Simulation summary

Experiment gives MoF5 (C2/m) a volume of 14.65 Å³/atom (diffraction). We ran rev-vdW-DF2 on MoF5 in No. 12 and found that its mean atomic volume is 13.9 Å3/atom.
When Cu2Mo2O7 in No. 2 is calculated with DFT-r2SCAN, the mean atomic volume is 12.2 Å3/atom.
When AlSeCl in No. 59 (at 1.5 GPa) is calculated with HSE06+D3, the mean atomic volume is 20.8 Å3/atom.
When ScZn3AlO6 in No. 160 (-0.75% biaxial strain in the (11-20) plane) is calculated with DFT-PBEsol, the mean atomic volume is 11.1 Å3/atom.
When IrNi5 in No. 189 (at 16 GPa) is calculated with DFT-PBEsol, the mean atomic volume is 10.5 Å3/atom.
We ran rev-vdW-DF2 on CuSn3O4 in No. 99 (+1% biaxial strain in the (001) plane) and found that its mean atomic volume is 16.8 Å3/atom.
We ran PET-MAD-S 1.6+D3(BJ) (machine-learned potential) on XeF3 in No. 14 and found that its mean atomic volume is 18.1 Å3/atom.
As measured, unstrained AuSn (P63/mmc) has a volume of 22.35 Å³/atom (diffraction). We ran PBEsol+D3(BJ) on yuanjiangite (AuSn) (-1% biaxial strain in the (0001) plane) and found that its mean atomic volume is 21.5 Å3/atom.
We ran DFT-r2SCAN on Zr2Zn3Ga in No. 69 and found that its mean atomic volume is 17.1 Å3/atom.
When Ru3CoPtNi in No. 99 is calculated with DFT-PBEsol, the mean atomic volume is 12.7 Å3/atom.
Experimentally, S (Fddd) at ambient pressure has a volume of 25.76 Å³/atom (298 K, diffraction). When S in No. 154 (at 0.5 GPa) is calculated with HSE06+D3, the mean atomic volume is 25.1 Å3/atom.
We ran MACE-MPA-0 (machine-learned potential) on Ta3Ni4 in I4/mmm (-1% uniaxial strain along [100]) and found that its mean atomic volume is 14.0 Å3/atom.
When Gd2BiO2 in No. 139 (+2% biaxial strain in the (001) plane) is calculated with DFT-HSE06, the mean atomic volume is 21.5 Å3/atom.
We ran DFT-PBEsol on Ru4Pt3 in Imm2 and found that its mean atomic volume is 14.0 Å3/atom.
When Hf3Mn2Ag in No. 123 is calculated with SG4, the mean atomic volume is 16.6 Å3/atom.
We ran DFT-PBEsol on SrAgSn in P-62m and found that its mean atomic volume is 25.8 Å3/atom.
When Sc2NaAgTe4 in No. 46 is calculated with DFT-r2SCAN, the mean atomic volume is 27.9 Å3/atom.
We ran r2SCAN+rVV10 on MoCrGaC in P-3m1 and found that its mean atomic volume is 11.9 Å3/atom.
We ran DFT-r2SCAN on V6Cr5Ga in No. 71 and found that its mean atomic volume is 12.4 Å3/atom.
We ran PET-OMat-S (machine-learned potential) on Sr4SbPBr2 in No. 11 and found that its mean atomic volume is 35.5 Å3/atom.
When InGaSb2 in P4/mmm (+3% uniaxial strain along [110]) is calculated with DFT-PBEsol, the mean atomic volume is 25.9 Å3/atom.
Experimentally, Cs2KTiF6 (Fm-3m) has a volume of 18.93 Å³/atom (diffraction). When Cs2KTiF6 in No. 225 is calculated with PET-OMat-S (machine-learned potential), the mean atomic volume is 19.8 Å3/atom.
When TaPt4Se8Te2 in No. 156 is calculated with optPBE-vdW, the mean atomic volume is 23.9 Å3/atom.
When YCr2Si2 in No. 139 (-1% biaxial strain in the (001) plane) is calculated with PET-OMat-S (machine-learned potential), the mean atomic volume is 15.9 Å3/atom.
When In2Al4N3P3 in No. 156 is calculated with PET-OMat-S (machine-learned potential), the mean atomic volume is 17.1 Å3/atom.
When V3W2 in No. 166 is calculated with DFT-r2SCAN, the mean atomic volume is 14.3 Å3/atom.
As measured, unstrained BaAl2O4 (P6322) has a volume of 14.88 Å³/atom (diffraction). When BaAl2O4 in P6322 (-1.2% uniaxial strain along [0001]) is calculated with MS2, the mean atomic volume is 14.7 Å3/atom.
We ran PET-OMat-S (machine-learned potential) on NbW2Re4 in No. 107 and found that its mean atomic volume is 15.9 Å3/atom.
Experiment gives RbSmO2 (R-3m) a volume of 18.23 Å³/atom (diffraction). When RbSmO2 in No. 166 is calculated with DFT-PBEsol, the mean atomic volume is 17.6 Å3/atom.
As measured, unstrained NaUO4 (R-3m) has a volume of 13.28 Å³/atom (diffraction). When NaUO4 in No. 166 (+3.6% biaxial strain in the (0001) plane) is calculated with DFT-PBEsol, the mean atomic volume is 13.8 Å3/atom.
When Mg2AlNbO6 in Fm-3m is calculated with DFT-HSE06, the mean atomic volume is 10.7 Å3/atom.
When AuNi2InSn4 in No. 164 (+0.5% biaxial strain in the (11-20) plane) is calculated with DFT-r2SCAN, the mean atomic volume is 20.8 Å3/atom.